According to r2SCAN+D3(BJ), Ga2MgSe4 (space group R-3m, no. 166) (fixed MgAl2Se4 cell) (remark: without LO-TO splitting) has an ω_max(Γ) of 332 cm⁻¹.
Measurements on unstrained Sb (R-3m) find a volume of 29.96 Å³/atom (4 K, diffraction). According to DFT (PBEsol), rhombohedral Sb ((11-20)-plane biaxial strain: -1%) has a V/N of 29.5 Å³ per atom.
At the MACE-MPA-0 (machine-learned potential) level, TaW2N3 (space group P4/mmm) shows a stiffness matrix element C44 of 47.44 GPa, an isotropic Poisson ratio (VRH) of 0.363, a polycrystalline longitudinal elastic wave velocity vl of 5.142 km s⁻¹, a S-wave velocity of the polycrystalline material of 2.383 km s⁻¹ and an elastic-constant Debye temperature TD of 347.7 K.
According to LDA (VWN), Pd3TaTi4 (space group P4/mmm, no. 123) has a density of states within about 0.2 eV of the Fermi energy of 1.184 states/eV per atom.
According to r2SCAN+D3(BJ), SiSSe (space group C2/m, no. 12) ((001)-plane biaxial strain: -3%) has an E_strained − E_unstrained of 11.54 meV/atom and a mean in-plane normal stress in the tension-positive convention of -2.491 GPa.
At the DFT (LDA) level, Ga2SeS (space group R3m, no. 160) ((0001)-plane biaxial strain: +2%) shows a computed lowest direct bandgap of 0.709 eV.
At the DFT (PBEsol) level, Zr2Zn2GaGe (space group P-6m2) shows a ρλ along the c-axis of 10.04 10⁻¹⁶ Ω m².
According to EAM (force field), AlPt4Ti (space group Cmmm, no. 65) (remark: doubtful: it relaxed to a cell whose proportions differ from the given one's by over 8%) has a polycrystalline shear modulus in the Voigt-Reuss-Hill approximation of 47.00 GPa, a Hill-averaged Young's modulus of 130.6 GPa, an isotropic Poisson ratio (VRH) of 0.390, a polycrystalline longitudinal elastic wave velocity vl of 4.117 km s⁻¹, a S-wave velocity of the polycrystalline material of 1.752 km s⁻¹ and an elastic-constant Debye temperature TD of 236.7 K.
At the DFT (PBEsol) level, CaBa2Na3P2As (space group Amm2, no. 38) shows a S-wave velocity of the polycrystalline material of 2.650 km s⁻¹ and an elastic-constant Debye temperature TD of 293.9 K.
According to SOGGA, AlHf2SiGe (space group Cm, no. 8) has a density of states within about 0.4 eV of the Fermi energy of 0.384 states/eV per atom and an energy relative to the composition-weighted average of Hf2AlSi2 and Hf2AlGe2 in their Immm forms of 3.963 meV/atom.
At the DFT (LDA) level, WNbB2 (space group Pmc2_1, no. 26) shows a V/N of 10.6 Å³ per atom.
At the WC level, SrPtH2 (space group R-3m) shows a direction-averaged hole mass mh (harmonic mean) of 0.434 mₑ.
At the hybrid DFT (HSE06) level, RuMoZr (space group I4mm, no. 107) (fixed ZrTaRu cell) shows a computed E_gap of 0.00 eV.
At the DFT (LDA) level, GaIn3AsPSb2 (space group Cm, no. 8) (-1.5% (001) biaxial strain, out-of-plane dimension fixed) shows an E_strained − E_unstrained of 5.386 meV/atom and a mean in-plane normal stress in the tension-positive convention of -2.106 GPa.
At the DFT (PBEsol) level, NiBa2 (space group R-3m, no. 166) shows a V/N of 39.4 Å³ per atom.
According to r2SCAN+SOC, BiYNa2Se4 (space group P2/m, no. 10) has a formation energy from the elements of -1.38 eV/atom.